{"compound": "(10-12)-oriented Zr2PbC MAX phase surface", "method": "r2SCAN+rVV10", "work function [eV]": 3.41}
{"compound": "Ac2ScSiAs", "space_group": "P4/nmm", "method": "DFT (r2SCAN)", "computed band gap [eV]": 0.00}
{"compound": "Mg4Cu3As4", "space_group": "P-42m", "method": "DFT (r2SCAN)", "volume [Å³ per atom]": 17.3}
{"compound": "Sr2Pt2Zn", "space_group": "Immm", "method": "DFT-PBE", "net magnetic moment [μB per atom]": 0.00}
{"compound": "Sc2O3", "space_group": "R-3c", "method": "DFT (r2SCAN)", "volume [Å³ per atom]": 11.7, "experiment": "Sc2O3 (Ia-3): volume 11.80 Å³/atom (diffraction)"}
{"compound": "(0001)-oriented CaSnO3 surface", "space_group": "R-3", "system": "against: InP", "method": "r2SCAN+rVV10", "semilocal ionisation energy [eV]": 4.46, "semilocal electron affinity [eV]": 0.67, "experiment": "CaSnO3 (Pnma): ionisation energy 8.207 eV (film, 17 nm, in situ UPS)"}
{"compound": "(210)-oriented β-PtO2 surface", "space_group": "Pnnm", "method": "DFT (r2SCAN)", "remark": "may be polar", "surface energy [J/m²]": 1.83}
{"compound": "Ge, doped with 10^17.1 cm⁻³ B, grown at 900 °C", "method": "Our DFT code (r2SCAN)", "log10 of the holes per cm³": 18.16, "acceptor level [eV]": 0.00697, "log10 of the solubility per cm³": 18.97, "supersaturation [eV]": -0.529}
{"compound": "Si: the Si(001) surface with 1 B, 1 Cl and 4 H added, structure 96839f", "method": "DFT (r2SCAN)", "energy from the start [eV]": -4.76}
{"compound": "LiGaTiS4", "space_group": "I-4", "method": "DFT (r2SCAN)", "formation energy [eV per atom]": -1.20}
{"compound": "HgMoO4", "space_group": "C2/c", "system": "neutral missing oxygen atom, O-rich chemical potentials", "method": "DFT (r2SCAN)", "formation energy [eV]": 2.88}
{"compound": "Ru4SiP", "space_group": "P21/m", "method": "DFT (r2SCAN)", "remark": "the magnetic order is undecided", "net magnetic moment [μB per atom]": 0.15}
{"compound": "CaZrTeO6", "space_group": "P312", "system": "neutral missing oxygen atom", "method": "DFT (r2SCAN)", "change of the net moment by a vacancy [μB]": 0.00}
{"compound": "rock-salt CsH", "space_group": "Fm-3m", "method": "r2SCAN+rVV10", "formation energy [eV per atom]": -0.29, "experiment": "formation enthalpy -56 kJ/mol"}
{"compound": "Ru: the Ru(0001) surface with 1 F and 2 Ru added, structure 92f9d5", "method": "DFT (r2SCAN)", "energy from the start [eV]": -0.78}
{"compound": "KNaCa2H6", "space_group": "Pmc21", "method": "DFT (r2SCAN)", "formation energy [eV per atom]": -0.45}
{"compound": "RaCu2S2", "space_group": "C2/m", "method": "hybrid DFT (HSE06)", "computed least direct gap [eV]": 1.76}
{"compound": "Ni3InN", "space_group": "Pm-3m", "method": "r2SCAN+rVV10", "formation energy [eV per atom]": -0.17}
{"compound": "WCr3B4", "space_group": "Imm2", "method": "DFT (r2SCAN)", "largest atomic moment [μB]": 1.05, "magnetisation [T]": 0.00, "size of the spin polarisation at Fermi level [%]": 0.0, "lead of parallel spins over the best other order [meV per magnetic atom]": -32}
{"compound": "Ca3Pb", "space_group": "Pm-3m", "system": "(110) surface", "method": "DFT-PBE", "surface energy [J/m²]": 0.55}
{"compound": "In2O3: In2O3 with 3 O removed, in charge state +2, structure 6ba295", "method": "DFT (r2SCAN)", "energy from the start [eV]": 0.07}
{"compound": "Pd/Rh(100) grown at 440 K with a flux of 0.2 ML s⁻¹", "method": "VASP (PBE)", "terrace barrier [eV]": 0.694, "log10 of the islands per cm²": 12.35, "seed left bare at 1 ML [%]": 13.0, "atoms swapped into the seed [%]": 0.0}
{"compound": "(221)-oriented CaAc3 surface", "space_group": "Pm-3m", "method": "DFT-PBE", "surface energy [J/m²]": 0.67}
{"compound": "(001)-oriented ThZrSn surface", "space_group": "I4/mmm", "method": "RPBE", "adsorption energy of N by RPBE [eV]": -1.32}
{"compound": "B1 YN", "method": "DFT-PBE", "volume [Å³ per atom]": 14.8, "experiment": "volume 14.50 Å³/atom (diffraction)"}
{"compound": "BaZnO2", "space_group": "Pnma", "method": "DFT (r2SCAN)", "density [g/cm³]": 6.15, "cohesive energy [eV/atom]": 4.50}
{"compound": "Si with 40% Ge, doped with 10^20 cm⁻³ Ga, grown at 750 °C", "method": "VASP (PBEsol with hybrid band edges)", "log10 of the holes per cm³": 20.00, "acceptor level [eV]": 0.0291, "log10 of the compensating charge per cm³": 15.25}
{"compound": "InP: InP with 1 Be, 1 Mg and 2 H added, and 2 In removed, structure 6923d9", "method": "Our DFT code (PBEsol)", "energy from the start [eV]": 0.22}
{"compound": "corundum-type Ti2O3", "space_group": "R-3c", "method": "hybrid DFT (HSE06)", "density [g/cm³]": 4.63, "experiment": "density 4.574 g/cm³ (corundum, 298 K, X-ray diffraction)"}
{"compound": "NaGa2F7", "space_group": "C2", "method": "DFT (r2SCAN)", "net magnetic moment [μB per atom]": 0.00}
{"compound": "Pt/Rh/Ru(0001) at −1.3% strain", "method": "RPBE with the computational hydrogen electrode", "overpotential of oxygen reduction [V]": 0.556, "overpotential of hydrogen evolution [V]": 0.14}
{"compound": "Cs3BeF5", "space_group": "I4/mcm", "method": "DFT (r2SCAN)", "net magnetic moment [μB per atom]": 0.00}